Calculated properties

1. GaAl$_{2}$Sb$_{3}$ in No. 119: PBE volume 30.1 Å³ per atom
2. InHgO in No. 67, at a pressure of 9 GPa: PET-OMat-S (machine-learned potential) volume 18.1 Å³ per atom
3. In2AlAs3 in I-4m2, -3% uniaxial strain along [110]: MACE-MPA-0 (machine-learned potential) volume 27.2 Å³ per atom
4. SiGe in No. 8, (001) plane strained biaxially by +2%: GFN1-xTB (tight binding) volume 23.7 Å³ per atom
5. Hg3S2Se in P3m1: PW91 volume 28.3 Å³ per atom
6. CdZnO2 in P3m1, +0.75% biaxial strain in the (0001) plane: PET-OMat-S (machine-learned potential) volume 14.8 Å³ per atom
7. TiSnS$_{4}$ in No. 74: PBE+rVV10L volume 21.8 Å³ per atom
8. β-tridymite SiO2 in P63/mmc: non-SCC DFTB (tight binding) volume 16.2 Å³ per atom [observed: volume 15.23 Å³/atom (diffraction)]
9. TaRuCoAl in No. 99: r2SCAN volume 13.8 Å³ per atom
10. ScIn$_{3}$O$_{6}$ in No. 146: WC volume 12.7 Å³ per atom
11. AlBN$_{2}$ in No. 160, at a pressure of 5 GPa: rev-vdW-DF2 volume 8.1 Å³ per atom
12. InP in No. 194: PBE volume 21.6 Å³ per atom [observed: InP (F-43m): volume 25.27 Å³/atom (diffraction)]
13. MoWN$_{2}$ in No. 156: r2SCAN volume 10.2 Å³ per atom
14. MgSnN$_{2}$ in No. 156: PBE volume 14.5 Å³ per atom
15. NiPt in P-6m2: r2SCAN volume 13.3 Å³ per atom
16. Ta3NbC4 in Cmmm: PET-OMat-S (machine-learned potential) volume 11.3 Å³ per atom
17. SiC in P63/mmc: LDA volume 8.3 Å³ per atom [observed: SiC (R3m): volume 10.34 Å³/atom (diffraction)]
18. Hf2TiNbN4 in R3m, -1% biaxial strain in the (0001) plane: PBEsol volume 10.5 Å³ per atom
19. cubic Sc2O3 in Ia-3: rigid-ion Morse (force field) volume 12.0 Å³ per atom [observed: volume 11.80 Å³/atom (diffraction)]
20. Li$_{3}$Ni$_{3}$TeO$_{8}$ in No. 166: PBE+U volume 10.2 Å³ per atom
21. Hf$_{2}$WMoSi$_{8}$ in No. 35: r2SCAN volume 14.7 Å³ per atom
22. Cu$_{2}$InAlO$_{4}$ in No. 12, uniaxially strained by -0.8% along [010]: PET-MAD-S 1.6 (machine-learned potential) volume 11.7 Å³ per atom
23. GeSi$_{3}$O$_{8}$ in No. 12, at a pressure of 4 GPa: PET-MAD-S 1.6 (machine-learned potential) volume 8.0 Å³ per atom
24. YSc4InN6 in C2/m, +1.6% biaxial strain in the (001) plane: SevenNet-0 (machine-learned potential) volume 12.5 Å³ per atom